First-principles data

Formula, Symmetry, System, experiment, Functional, Result
CuHg2InS4, "Pmn21, orthorhombic", -, -, r2SCAN, volume 23.5 A^3/atom
La2InGe2, P4/mbm, -, -, r2SCAN+rVV10, formation energy per atom -0.88 eV atom⁻¹
Sc4Ti3O12, "P-1, triclinic", -, -, r2SCAN, maximum directional lattice thermal conductivity at 300 K from the Boltzmann transport equation with r2SCAN 3.96 W/mK
BaAu2SiSe4, "C2221, orthorhombic", -, -, a fit to the RPA's screening (on r2SCAN's bands), range-separation parameter 1.23 Å⁻¹
Au3In2, P-3m1, -, -, "PBEsol, harmonic", "softest optical mode frequency at q = 0 in GGA-PBEsol (negative if unstable) 42 cm^-1; highest zone-centre vibrational frequency in PBEsol neglecting LO–TO splitting 153 cm^-1; min ω_ph(q) over cell-doubling q (PBEsol, < 0 if imaginary) -25 cm^-1; largest imaginary phonon frequency from PBEsol (shown as negative, 0 if none) -25 cm^-1; PBEsol highest phonon frequency ω_max 161 cm^-1"
MgZn3Te4, "I-42m, tetragonal", -, "MgZn3Te4 (alloy, F-43m): band gap = 2.4 eV (UV-vis-NIR transmittance)", HSE06, calculated E_g^dir 2.46 eV
LaRu2Si2, "I4/mmm, tetragonal", -, -, PBEsol, ρ_calc 7.60 g cm⁻³; E_hull (compound itself excluded from the hull) -102 meV per atom; electronic DOS g(E_F) 0.40 per eV per atom
ZnTa2O6, "Imm2, orthorhombic", -, -, r2SCAN+rVV10, incompressibility 194 GPa
Y3InSe6, "R3, rhombohedral", (0001) slab, -, r2SCAN, surface formation energy 0.21 J/m2
ReAl, "P4/nmm, tetragonal", -, -, "Ziman's formula (on r2SCAN's electron-phonon coupling, with PBEsol's spin-orbit correction)", "phonon-limited TCR at 300 K (r2SCAN, including any SOC correction) 0.379 % per K"
CdI2-type GeI2, -, -, -, r2SCAN's bands fitted to HSE06's (with spin-orbit coupling), bandgap of the input band structure (HSE06 with SOC) 2.32 eV
CuSbS, "Pnma, orthorhombic", -, -, r2SCAN, EPC constant λ at a p-type doping level of 0.05 holes/atom (r2SCAN) 0.222; r2SCAN logarithmically averaged phonon energy ħω_log at a doping of 0.05 holes per atom 9.4 meV; superconducting T_c from an anisotropic r2SCAN calculation at a hole concentration of 0.05 per atom 0.0 K; r2SCAN T_c for p-type doping of 0.05 holes per atom 0.0 K
Ce3GeTe2, C2/m, -, -, r2SCAN, volume 32.3 A^3/atom
CdHfO3, "R-3, rhombohedral", -, -, r2SCAN, calculated E_g^dir 3.72 eV
ZnTiNb2O8, P2, -, -, r2SCAN+rVV10, ρ_calc 5.40 g cm⁻³; E_hull (compound itself excluded from the hull) 20 meV per atom; E_coh 6.43 eV atom⁻¹
MgCdGe2P4, "I-4, tetragonal", -, -, r2SCAN, incompressibility 73 GPa
Rh3Pd2, "R-3m, rhombohedral", start: PBEsol, -, G₀W₀@PBEsol, "PBEsol+G0W0 quasiparticle lifetime of electrons 2 eV above the Fermi level 3.8 fs; electron inelastic mean free path at 2 eV (G0W0 on top of PBEsol) 5.1 nm; τ_h at 2 eV (G₀W₀, PBEsol starting point) 2.3 fs; hole IMFP at 2 eV from PBEsol-based G0W0 1.0 nm; electron inelastic mean free path at 5 eV (G0W0 on top of PBEsol) 2.5 nm"
Sr3AgZn, "P21/m, monoclinic", -, -, PBEsol, shear modulus G 9 GPa; Young's modulus (Y) 24 GPa
BiNiTe, "Pmn21, orthorhombic", -, -, r2SCAN+rVV10, volume 23.0 A^3/atom
AgMgGaSe3, "I-42d, tetragonal", -, -, r2SCAN, ε_∞ 6.17
ThRhSn, P-62m, (21-31) surface, -, r2SCAN, surface formation energy 1.32 J/m2
Ba5V5O14, "P-3m1, trigonal", -, -, "Meep, on r2SCAN with the gap of HSE06", 365 nm extinction ratio as a wire-grid polarizer 0.5 dB; transmission of the wire grid at 365 nm 94 %
Ag2CdSiS4, "Pc, monoclinic", -, -, r2SCAN, optical dielectric constant calculated with r2SCAN 5.77
BaSr2O3, P-3m1, -, -, HSE06, calculated band gap 4.15 eV